| Compound | Symmetry | Theory | Result | experiment |
|---|---|---|---|---|
| NiCuSn2 | P-3m1, No. 164 | r2SCAN | e-ph-limited resistivity at 300 K, minimised over current direction 5.81 μΩ cm; ratio of the largest to the smallest principal resistivity 1.82; r2SCAN electron-phonon resistivity at 77 K in the Ziman approximation 1.23 μΩ cm; temperature coefficient of resistivity (TCR) due to electron-phonon scattering at 300 K, calculated with r2SCAN 0.35 % per K; electron transport lifetime τ_tr at 300 K (Drude model, r2SCAN) 14.3 fs; unscreened plasma frequency ω_p from the r²SCAN functional 7.07 eV | - |
| SrZnAl2Si | I4mm | PBEsol | e-ph-limited resistivity at 300 K, minimised over current direction 19.95 μΩ cm; ratio of the largest to the smallest principal resistivity 3.24; resistivity due to phonon scattering at 77 K, calculated with Ziman's formula 3.47 μΩ cm; temperature coefficient of the phonon-limited resistivity at 300 K 0.38 % per K; electron mean free time in the Drude model at 300 K 12.7 fs; plasma frequency (PBEsol) 3.85 eV | - |
| PtBe | P4/mmm, No. 123 | PBEsol | e-ph-limited resistivity at 300 K, minimised over current direction 4.91 μΩ cm; ratio of the largest to the smallest principal resistivity 1.24; resistivity due to phonon scattering at 77 K, calculated with Ziman's formula 0.93 μΩ cm; temperature coefficient of the phonon-limited resistivity at 300 K 0.39 % per K; electron mean free time in the Drude model at 300 K 17.4 fs; plasma frequency (PBEsol) 7.06 eV | - |
| LiRuAs | P4/nmm | PBEsol | e-ph-limited resistivity at 300 K, minimised over current direction 16.15 μΩ cm; ratio of the largest to the smallest principal resistivity 9.62; resistivity due to phonon scattering at 77 K, calculated with Ziman's formula 3.32 μΩ cm; temperature coefficient of the phonon-limited resistivity at 300 K 0.37 % per K; electron mean free time in the Drude model at 300 K 21.3 fs; plasma frequency (PBEsol) 3.16 eV | - |
| LuAlC | Cmcm | PBEsol | e-ph-limited resistivity at 300 K, minimised over current direction 11.29 μΩ cm; ratio of the largest to the smallest principal resistivity 1.79; resistivity due to phonon scattering at 77 K, calculated with Ziman's formula 1.51 μΩ cm; temperature coefficient of the phonon-limited resistivity at 300 K 0.46 % per K; electron mean free time in the Drude model at 300 K 33.0 fs; plasma frequency (PBEsol) 3.05 eV | - |
| Ni2SbTe | P-6m2, No. 187 | PBEsol | e-ph-limited resistivity at 300 K, minimised over current direction 12.95 μΩ cm; ratio of the largest to the smallest principal resistivity 1.21; resistivity due to phonon scattering at 77 K, calculated with Ziman's formula 2.37 μΩ cm; temperature coefficient of the phonon-limited resistivity at 300 K 0.35 % per K; electron mean free time in the Drude model at 300 K 11.5 fs; plasma frequency (PBEsol) 5.56 eV | - |
| Re3Ir | P6_3/mmc, No. 194 | PBEsol | e-ph-limited resistivity at 300 K, minimised over current direction 11.80 μΩ cm; ratio of the largest to the smallest principal resistivity 1.95; electrical resistivity of a square nanowire 8 nm wide at 300 K 15.9 μΩ cm | - |
| LiIrAuIn4 | P4/mmm, No. 123 | PBEsol | e-ph-limited resistivity at 300 K, minimised over current direction 13.61 μΩ cm; ratio of the largest to the smallest principal resistivity 1.15; resistivity due to phonon scattering at 77 K, calculated with Ziman's formula 3.04 μΩ cm; temperature coefficient of the phonon-limited resistivity at 300 K 0.34 % per K; electron mean free time in the Drude model at 300 K 8.7 fs; plasma frequency (PBEsol) 6.30 eV | - |
| OsB (osmium monoboride) | P-6m2, No. 187 | PBEsol | e-ph-limited resistivity at 300 K, minimised over current direction 6.36 μΩ cm; ratio of the largest to the smallest principal resistivity 1.94; electrical resistivity of a square nanowire 8 nm wide at 300 K 13.3 μΩ cm | - |
| TiNbS2 | P-6m2 | PBEsol | e-ph-limited resistivity at 300 K, minimised over current direction 12.96 μΩ cm; ratio of the largest to the smallest principal resistivity 1.37; resistivity due to phonon scattering at 77 K, calculated with Ziman's formula 1.31 μΩ cm; temperature coefficient of the phonon-limited resistivity at 300 K 0.41 % per K; electron mean free time in the Drude model at 300 K 14.6 fs; plasma frequency (PBEsol) 4.60 eV | - |
| KPd3HgS2 | R-3m, No. 166 | PBEsol | e-ph-limited resistivity at 300 K, minimised over current direction 5.58 μΩ cm; ratio of the largest to the smallest principal resistivity 82.21; electrical resistivity of a square nanowire 8 nm wide at 300 K 12.3 μΩ cm | - |
| CaRuGe | P4/nmm, No. 129 | PBEsol | e-ph-limited resistivity at 300 K, minimised over current direction 40.04 μΩ cm; ratio of the largest to the smallest principal resistivity 4.82; resistivity due to phonon scattering at 77 K, calculated with Ziman's formula 8.79 μΩ cm; temperature coefficient of the phonon-limited resistivity at 300 K 0.36 % per K; electron mean free time in the Drude model at 300 K 18.4 fs; plasma frequency (PBEsol) 2.21 eV | - |
| rock-salt ZrN | Fm-3m | r2SCAN | e-ph-limited resistivity at 300 K, minimised over current direction 14.45 μΩ cm; ratio of the largest to the smallest principal resistivity 1.00; r2SCAN electron-phonon resistivity at 77 K in the Ziman approximation 1.39 μΩ cm; temperature coefficient of resistivity (TCR) due to electron-phonon scattering at 300 K, calculated with r2SCAN 0.42 % per K; electron transport lifetime τ_tr at 300 K (Drude model, r2SCAN) 4.3 fs; unscreened plasma frequency ω_p from the r²SCAN functional 8.90 eV | ZrN (Fm-3m): plasma energy = 7.66 eV (film, 295 K, Drude-Lorentz fit to published optical spectra) |
| rock-salt NbC | Fm-3m | PBEsol | e-ph-limited resistivity at 300 K, minimised over current direction 17.60 μΩ cm; ratio of the largest to the smallest principal resistivity 1.00; resistivity due to phonon scattering at 77 K, calculated with Ziman's formula 1.89 μΩ cm; temperature coefficient of the phonon-limited resistivity at 300 K 0.42 % per K; electron mean free time in the Drude model at 300 K 4.8 fs; plasma frequency (PBEsol) 7.58 eV | - |
| K2Au | I4/mmm | r2SCAN | e-ph-limited resistivity at 300 K, minimised over current direction 36.21 μΩ cm; ratio of the largest to the smallest principal resistivity 2.37; r2SCAN electron-phonon resistivity at 77 K in the Ziman approximation 10.98 μΩ cm; temperature coefficient of resistivity (TCR) due to electron-phonon scattering at 300 K, calculated with r2SCAN 0.336 % per K; electron transport lifetime τ_tr at 300 K (Drude model, r2SCAN) 13.3 fs; unscreened plasma frequency ω_p from the r²SCAN functional 2.86 eV | - |
| RhIn2 | Fm-3m, No. 225 | PBEsol | e-ph-limited resistivity at 300 K, minimised over current direction 7.62 μΩ cm; ratio of the largest to the smallest principal resistivity 1.00; resistivity due to phonon scattering at 77 K, calculated with Ziman's formula 1.48 μΩ cm; temperature coefficient of the phonon-limited resistivity at 300 K 0.35 % per K; electron mean free time in the Drude model at 300 K 12.6 fs; plasma frequency (PBEsol) 7.15 eV | - |
| cubic perovskite BaNbO3 | - | PBEsol | e-ph-limited resistivity at 300 K, minimised over current direction 8.47 μΩ cm; ratio of the largest to the smallest principal resistivity 1.00; electrical resistivity of a square nanowire 8 nm wide at 300 K 18.6 μΩ cm | - |
| rocksalt thorium monocarbide | - | PBEsol | e-ph-limited resistivity at 300 K, minimised over current direction 34.20 μΩ cm; ratio of the largest to the smallest principal resistivity 1.00; resistivity due to phonon scattering at 77 K, calculated with Ziman's formula 2.75 μΩ cm; temperature coefficient of the phonon-limited resistivity at 300 K 0.41 % per K; electron mean free time in the Drude model at 300 K 8.2 fs; plasma frequency (PBEsol) 4.17 eV | - |
| B19 WIr | Pmma, No. 51 | r2SCAN | e-ph-limited resistivity at 300 K, minimised over current direction 11.71 μΩ cm | - |
| RaRu2B2 | I4/mmm, No. 139 | PBEsol | e-ph-limited resistivity at 300 K, minimised over current direction 91.42 μΩ cm; ratio of the largest to the smallest principal resistivity 9.44; resistivity due to phonon scattering at 77 K, calculated with Ziman's formula 24.46 μΩ cm; temperature coefficient of the phonon-limited resistivity at 300 K 0.37 % per K; electron mean free time in the Drude model at 300 K 7.6 fs; plasma frequency (PBEsol) 2.22 eV | - |
| TiWRe2 | Fm-3m, No. 225 | PBEsol | e-ph-limited resistivity at 300 K, minimised over current direction 9.74 μΩ cm; ratio of the largest to the smallest principal resistivity 1.00; resistivity due to phonon scattering at 77 K, calculated with Ziman's formula 1.19 μΩ cm; temperature coefficient of the phonon-limited resistivity at 300 K 0.38 % per K; electron mean free time in the Drude model at 300 K 27.6 fs; plasma frequency (PBEsol) 4.27 eV | - |
| NiPtBe2 | Fm-3m, No. 225 | PBEsol | e-ph-limited resistivity at 300 K, minimised over current direction 5.85 μΩ cm; ratio of the largest to the smallest principal resistivity 1.00; electrical resistivity of a square nanowire 8 nm wide at 300 K 21.6 μΩ cm | - |
| Th3Al3Si | Imm2, No. 44 | PBEsol | e-ph-limited resistivity at 300 K, minimised over current direction 29.69 μΩ cm; ratio of the largest to the smallest principal resistivity 3.45; resistivity due to phonon scattering at 77 K, calculated with Ziman's formula 8.17 μΩ cm; temperature coefficient of the phonon-limited resistivity at 300 K 0.36 % per K; electron mean free time in the Drude model at 300 K 13.2 fs; plasma frequency (PBEsol) 2.89 eV | - |
| Sr2Ga2I | P6_3/mmc, No. 194 | PBEsol | e-ph-limited resistivity at 300 K, minimised over current direction 69.53 μΩ cm; ratio of the largest to the smallest principal resistivity 5.22; resistivity due to phonon scattering at 77 K, calculated with Ziman's formula 19.80 μΩ cm; temperature coefficient of the phonon-limited resistivity at 300 K 0.34 % per K; electron mean free time in the Drude model at 300 K 12.2 fs; plasma frequency (PBEsol) 2.05 eV | - |
| VMo2Re | Fm-3m, No. 225 | PBEsol | e-ph-limited resistivity at 300 K, minimised over current direction 8.43 μΩ cm; ratio of the largest to the smallest principal resistivity 1.00; electrical resistivity of a square nanowire 8 nm wide at 300 K 18.7 μΩ cm | - |
| RbRu2P2 | I4/mmm, No. 139 | r2SCAN | e-ph-limited resistivity at 300 K, minimised over current direction 16.38 μΩ cm; ratio of the largest to the smallest principal resistivity 6.18; r2SCAN electron-phonon resistivity at 77 K in the Ziman approximation 2.37 μΩ cm; temperature coefficient of resistivity (TCR) due to electron-phonon scattering at 300 K, calculated with r2SCAN 0.406 % per K; electron transport lifetime τ_tr at 300 K (Drude model, r2SCAN) 20.0 fs; unscreened plasma frequency ω_p from the r²SCAN functional 3.28 eV | - |
| ordered W0.75Mo0.25C | P-6m2, No. 187 | PBEsol | e-ph-limited resistivity at 300 K, minimised over current direction 10.08 μΩ cm; ratio of the largest to the smallest principal resistivity 1.06; electrical resistivity of a square nanowire 8 nm wide at 300 K 28.1 μΩ cm | - |
| Hf2ZrHgB4 | P-6m2 | r2SCAN | e-ph-limited resistivity at 300 K, minimised over current direction 7.22 μΩ cm; ratio of the largest to the smallest principal resistivity 9.05; r2SCAN electron-phonon resistivity at 77 K in the Ziman approximation 1.54 μΩ cm; temperature coefficient of resistivity (TCR) due to electron-phonon scattering at 300 K, calculated with r2SCAN 0.399 % per K; electron transport lifetime τ_tr at 300 K (Drude model, r2SCAN) 25.6 fs; unscreened plasma frequency ω_p from the r²SCAN functional 4.32 eV | - |
| CsCaAuHg3 | P3m1, No. 156 | r2SCAN | e-ph-limited resistivity at 300 K, minimised over current direction 36.35 μΩ cm; ratio of the largest to the smallest principal resistivity 5.43; r2SCAN electron-phonon resistivity at 77 K in the Ziman approximation 11.94 μΩ cm; temperature coefficient of resistivity (TCR) due to electron-phonon scattering at 300 K, calculated with r2SCAN 0.34 % per K; electron transport lifetime τ_tr at 300 K (Drude model, r2SCAN) 6.7 fs; unscreened plasma frequency ω_p from the r²SCAN functional 3.82 eV | - |
| ScNi2B2C | I4/mmm | PBEsol | e-ph-limited resistivity at 300 K, minimised over current direction 44.01 μΩ cm; ratio of the largest to the smallest principal resistivity 1.05; resistivity due to phonon scattering at 77 K, calculated with Ziman's formula 5.71 μΩ cm; temperature coefficient of the phonon-limited resistivity at 300 K 0.406 % per K; electron mean free time in the Drude model at 300 K 5.4 fs; plasma frequency (PBEsol) 4.49 eV | - |
| LiPdH2 | P4/mmm, No. 123 | PBEsol | e-ph-limited resistivity at 300 K, minimised over current direction 6.46 μΩ cm; ratio of the largest to the smallest principal resistivity 3.81; resistivity due to phonon scattering at 77 K, calculated with Ziman's formula 0.45 μΩ cm; temperature coefficient of the phonon-limited resistivity at 300 K 0.50 % per K; electron mean free time in the Drude model at 300 K 14.0 fs; plasma frequency (PBEsol) 6.40 eV | - |
| Ti2CdC MAX phase | - | r2SCAN | e-ph-limited resistivity at 300 K, minimised over current direction 11.92 μΩ cm; ratio of the largest to the smallest principal resistivity 5.31; r2SCAN electron-phonon resistivity at 77 K in the Ziman approximation 2.09 μΩ cm; temperature coefficient of resistivity (TCR) due to electron-phonon scattering at 300 K, calculated with r2SCAN 0.404 % per K; electron transport lifetime τ_tr at 300 K (Drude model, r2SCAN) 17.2 fs; unscreened plasma frequency ω_p from the r²SCAN functional 4.18 eV | - |